DFT results

crystal, space group, case, functional, result, observed
monoclinic Ga₂NSb, "Pm, #6", -, LAK, electronic DOS in a window of about ±0.4 eV centered on the Fermi energy 0.221 states/eV per atom, -
trigonal MoS₄W, "P3̄m1, #164", -2% biaxial strain in the (0001) plane, PBE0@PBE, calculated band gap 1.98 eV, "unstrained MoS4W (alloy, P63/mmc): band gap = 1.4 eV (photoluminescence at ambient conditions)"
cubic HfNi₄Sn, "F4̄3m, #216", -, DFT (r2SCAN), volume per atom 13.3 Å³ per atom, -
orthorhombic Ag₃Ni₃Sn₂, "Amm2, #38", -1% biaxial strain in the (001) plane, DFT-PBEsol, volume per atom 15.2 Å³ per atom, -
orthorhombic Au₄Li₁₂O₁₁S, "Amm2, #38", -0.75% uniaxial strain along [010], PBE0@PBE, calculated band gap 3.62 eV, -
La2ScAlO6, R-3, -, DFT (r2SCAN), calculated band gap 4.90 eV, -
orthorhombic Se₄SnTi, "Imma, #74", -, DFT-PBE, volume per atom 26.2 Å³ per atom, -
ScInN2, P4/mmm, +3% uniaxial strain along [001], HSE03, calculated band gap 1.34 eV, -